DFT results

crystal	symmetry	system	functional	remark	E<sub>vac</sub> − E<sub>VBM</sub> [eV]	experiment
SrZrBi<sub>2</sub>	R-3m	(11-20) face, t<sub>film</sub> = 4.3 Å	optB88-vdW	-	4.35	-
SnS2	Fd-3m	(001) surface, 7.9 Å film	HSE06@PBE	-	6.61	SnS2 (2H polytype, hexagonal layered, P-3m1): ionisation energy = 6.44 eV (single crystal, (001) face, 300 K, XPS valence band and secondary electron cut-off)
bronze-phase TiO<sub>2</sub>	-	(100) face, t<sub>film</sub> = 17.6 Å	DFT (PBE)	-	7.45	TiO2 (phase not stated): ionisation energy = 7.3 eV
CdZnSe2	R3m	(11-20) surface, 8.3 Å film	PBEsol+D3(BJ)	-	5.76	-
beta-Ag<sub>2</sub>Se	-	(100) face, t<sub>film</sub> = 9.0 Å	DFT-LDA	-	5.53	-
stishovite (SiO<sub>2</sub>)	-	(001) face, t<sub>film</sub> = 6.7 Å	r²SCAN+rVV10	-	7.18	SiO2 (amorphous): ionisation energy = 9.4 eV
Y2O3	Pccn	(010) surface, 6.1 Å film	DFT (PBE)	-	5.67	-
alpha-GeSe	-	two-dimensional (2D) nanosheet, 2-layer stack	PBE0@PBE	-	5.06	GeSe (orthorhombic layered, Pnma): ionisation energy = 5.48 eV (XPS)
Bi<sub>2</sub>Te<sub>2</sub>S	R-3m	two-dimensional (2D) nanosheet, 3-layer stack	PBEsol+D3(BJ)	-	5.10	-
ordered MgI<sub>1.25</sub>Br<sub>0.75</sub>	Cm	two-dimensional (2D) nanosheet, 1L nanosheet	DFT-LDA	-	6.74	-
CdCl2	R-3m	sheet, 2 layers	rev-vdW-DF2	-	8.12	-
Ge	-	(001) face, H-passivated thin film, t = 8.6 Å	DFT (PBE)	-	4.85	-
arsenopyrite-type RuSbTe	P2<sub>1</sub>/c	(001) face, t<sub>film</sub> = 6.1 Å	DFT (PBEsol)	-	4.68	-
ordered Si<sub>0.5</sub>Ge<sub>0.5</sub>	R-3m	(11-20) face, H-passivated thin film, t = 7.9 Å	DFT (PBE)	-	4.64	-
SnSe<sub>2</sub>	-	two-dimensional (2D) nanosheet	PBE0@PBE	-	6.89	-
SnSi<sub>5</sub>	P3m1	(11-20) face, H-passivated thin film, t = 6.0 Å	DFT (PBE)	-	4.86	-
Li<sub>2</sub>HfN<sub>2</sub>	P-3m1	(10-11) face, t<sub>film</sub> = 7.5 Å	PBE0@PBE	-	4.47	-
1T-HfS<sub>2</sub>	-	two-dimensional (2D) nanosheet, 1L nanosheet	DFT (PBEsol)	-	6.33	-
ordered Hf<sub>0.5</sub>Ti<sub>0.5</sub>O<sub>2</sub>	Pc	(010) face, t<sub>film</sub> = 5.3 Å	LAK	-	8.44	-
ordered Sn<sub>0.5</sub>Si<sub>0.5</sub>O<sub>2</sub>	I-4	(100) face, t<sub>film</sub> = 10.5 Å	r2SCAN meta-GGA	-	8.05	-
CsCl-type CsI	-	(110) face, t<sub>film</sub> = 9.6 Å	RPBE+D3(BJ)	-	4.82	CsI (Pm-3m): ionisation energy = 6.4 eV (photoemission threshold)
ordered W<sub>0.5</sub>Mo<sub>0.5</sub>S<sub>2</sub>	-	two-dimensional (2D) nanosheet	optB88-vdW	-	5.97	-
2H-PbI<sub>2</sub>	-	two-dimensional (2D) nanosheet, 1L nanosheet	PBE+D3(BJ)	-	6.33	-
wurtzite MgSe	P63mc	(11-20) surface, 4.2 Å film	r2SCAN meta-GGA	-	6.68	-
Sn2GeSeTe2	P3m1	(11-20) surface, 8.7 Å film	HSEsol	-	5.12	-
zinc-blende InSb	F-43m	(110) surface, 9.2 Å film	HSE06 hybrid DFT	-	4.92	ionisation energy = 4.77 eV (single crystal, (110) face, photoelectric threshold)
HfWO<sub>4</sub>	P2<sub>1</sub>	(100) face, t<sub>film</sub> = 9.8 Å	DFT (PBEsol)	-	4.58	-
Al<sub>3</sub>BN<sub>4</sub>	-	two-dimensional (2D) nanosheet	HSE06 hybrid DFT	-	6.15	-
Ga2TeSe	R3m	sheet, 3 layers	optB86b-vdW	doubtful	4.61	-
ordered Si<sub>0.5</sub>Ge<sub>0.5</sub>O<sub>2</sub>	P2<sub>1</sub>	(100) face, t<sub>film</sub> = 4.4 Å	DFT-LDA	-	8.66	-
NaLiSe	F-43m	(110) face, t<sub>film</sub> = 18.4 Å	DFT (PBEsol)	doubtful: the cells may differ in a second way, such as a distortion that only some of them made, so their differences needn't come from the stated change	4.47	-
Al<sub>3</sub>P<sub>2</sub>As	Imm2	(010) face, t<sub>film</sub> = 11.8 Å	HSE06@PBE	-	5.93	-